{"compound": "nickel manganite", "space_group": "Fdd2, no. 43", "experimental value": "NiMn2O4 (Fd-3m): volume = 10.77 Å³/atom (diffraction)", "method": "r2SCAN+U+rVV10", "volume [Å³/atom]": 10.6}
{"compound": "BeInAlS4", "space_group": "I-4", "method": "hybrid DFT (HSE06)", "volume [Å³/atom]": 20.7}
{"compound": "dipotassium hexafluororhenate", "space_group": "P-3m1, no. 164", "experimental value": "volume = 15.34 Å³/atom (diffraction)", "method": "DFT (r2SCAN)", "volume [Å³/atom]": 14.9}
{"compound": "LuCuSe2", "space_group": "P3m1", "method": "DFT (r2SCAN)", "volume [Å³/atom]": 22.2}
{"compound": "Fe2Ge3Y", "space_group": "Cmmm, no. 65", "method": "DFT (r2SCAN)", "volume [Å³/atom]": 16.5}
{"compound": "Br3CoCs", "space_group": "P63/mmc, no. 194", "method": "r2SCAN+U", "volume [Å³/atom]": 32.0}
{"compound": "F12Li5Mn3", "space_group": "P1, no. 1", "method": "r2SCAN+U", "volume [Å³/atom]": 10.6}
{"compound": "Ga5MnZr", "space_group": "P4/mmm, no. 123", "method": "DFT (r2SCAN)", "volume [Å³/atom]": 16.6}
{"compound": "Sc4Fe2AlSi3", "space_group": "P21/m", "method": "DFT (r2SCAN)", "volume [Å³/atom]": 17.0}
{"compound": "Bi3CoRu3O13", "space_group": "Cm", "method": "DFT (r2SCAN)", "volume [Å³/atom]": 12.8}
{"compound": "Cs2NiSb2", "space_group": "I4/mmm, no. 139", "method": "DFT (r2SCAN)", "volume [Å³/atom]": 45.0}
{"compound": "O6PbSr2Ti", "space_group": "P21/c, no. 14", "method": "DFT (r2SCAN)", "volume [Å³/atom]": 13.3}
{"compound": "manganese germanium nitride", "space_group": "P-4m2, no. 115", "method": "r2SCAN+rVV10", "volume [Å³/atom]": 11.5}
{"compound": "Eu2F3I", "space_group": "P-3m1, no. 164", "method": "DFT (r2SCAN)", "volume [Å³/atom]": 19.9}
{"compound": "NaAg4F5", "space_group": "R-3m", "method": "DFT (r2SCAN)", "volume [Å³/atom]": 13.8}
{"compound": "CuLaMg4", "space_group": "P-62m, no. 189", "method": "DFT (r2SCAN)", "volume [Å³/atom]": 23.3}
{"compound": "BiI2Li5", "space_group": "P3m1, no. 156", "method": "r2SCAN+rVV10", "volume [Å³/atom]": 25.9}
{"compound": "Li2MgS2", "space_group": "P-3m1, no. 164", "method": "DFT (r2SCAN)", "volume [Å³/atom]": 16.1}
{"compound": "Cr3LiO8", "space_group": "Pnnm, no. 58", "method": "r2SCAN+U", "volume [Å³/atom]": 11.6}
{"compound": "Cl7Mn2Rb3", "space_group": "I4/mmm, no. 139", "experimental value": "volume = 27.78 Å³/atom (diffraction)", "method": "r2SCAN+rVV10", "volume [Å³/atom]": 27.0}
{"compound": "uranium monosilicide", "space_group": "Pnma, no. 62", "method": "DFT (PBE)", "volume [Å³/atom]": 19.6}
{"compound": "MgPbSiTe4", "space_group": "I-4, no. 82", "method": "r2SCAN+rVV10", "volume [Å³/atom]": 32.3}
{"compound": "BaTe3Tl4", "space_group": "I4/mcm, no. 140", "method": "r2SCAN+rVV10", "volume [Å³/atom]": 34.8}
{"compound": "AgIn2LiTe4", "space_group": "I-42m, no. 121", "method": "DFT (r2SCAN)", "volume [Å³/atom]": 33.5}